Compound, Space group, System, Functional, Remark, V/N [Å3/atom], measured
Ta, Cccm, -, r²SCAN+SOC, -, 18, Ta (P-421m): volume = 18.41 Å³/atom (diffraction)
NiV, No. 123, -, MACE-MPA-0 (machine-learned potential), -, 12, -
In3Cu4Ni4Pd, No. 156, external pressure of 9 GPa, hybrid DFT (HSE06), -, 13, -
AlGa7As2Sb6, No. 6, under biaxial strain of +1.6% in the (001) plane, DFT-PBEsol, -, 28, -
PdMoNb6, No. 65, external pressure of 12 GPa, DFT-PBEsol, -, 16, -
Pt3Mo, No. 221, under biaxial strain of -0.75% in the (001) plane, DFT (r2SCAN), -, 15, -
Mg2As2O7, P-1, -, DFT (r2SCAN), -, 12, Mg2As2O7 (C2/m): volume = 11.77 Å³/atom (diffraction)
C2H6Hg, No. 14, external pressure of 2 GPa, HSE06+D3, -, 9, -
As2S2Se, R-3m, -, PET-MAD-S 1.6+D3(BJ) (machine-learned potential), -, 21, -
CSi4, I41/amd, -, DFT (r2SCAN), -, 16, -
Al3Co2Cu, No. 139, -, PET-OMat-S (machine-learned potential), -, 12, -
NiVZr2Ge2, No. 115, -, DFT (LDA), -, 16, -
CrNbZrC, No. 187, -, DFT-PBEsol, -, 14, -
Bi2Ba4S, No. 139, external pressure of 4.5 GPa, DFT-PBEsol, -, 38, -
Pb5Sn2Te7, Immm, -, PET-MAD-S 1.6 (machine-learned potential), -, 34, -
Mo2Ir3Co3, Pm, +1% uniaxial strain along [100], DFT (r2SCAN), -, 13, -
GeH3F2NOS, No. 2, external pressure of 0.5 GPa, r²SCAN+D3(BJ)-ATM, -, 13, -
Ga2In4Te3Se3, No. 156, under biaxial strain of +2.4% in the (0001) plane, PET-MAD-S 1.6+D3(BJ) (machine-learned potential), -, 31, -
LiS, P63/mmc, +3% biaxial strain in the (0001) plane, DFT-PBEsol, -, 17, -
Y2BiO2, I4/mmm, at 5 GPa, DFT-PBEsol, -, 19, -
C4H5NO4Se, No. 2, -, r²SCAN+D3(BJ), doubtful: it relaxed to a cell whose proportions differ from the given one's by over 8%, 10, -
Ni3RuSiGe, No. 187, -, DFT (LDA), -, 12, -
C2H6Br5SeTa, No. 36, external pressure of 1 GPa, r²SCAN+rVV10+SOC, -, 18, -
ZnPd3O6, No. 65, -, hybrid DFT (HSE06), -, 11, -
Ge4Sb2Se7, No. 166, -, r²SCAN+rVV10, -, 24, -
Sb2S7, No. 2, -, rev-vdW-DF2, -, 26, -
Al6Si5, No. 167, -, DFT (r2SCAN), -, 19, -
trifluorophosphine sulfide, No. 31, -, HSE06+D3, -, 20, -
Sn2MgSe3, No. 12, C2/m atomic arrangement, DFT-PBEsol, -, 25, -
Pt3Fe5, No. 119, external pressure of 6 GPa, DFT-PBEsol, -, 13, -
Mg2SnSe4, I-42m, -, DFT (r2SCAN), -, 29, -
α-tetrathiafulvalene (C6H4S4), -, under biaxial strain of +0.5% in the (001) plane, rVV10, -, 14, "unstrained C6H4S4 (P21/c): volume = 13.85 Å³/atom (98 K, diffraction)"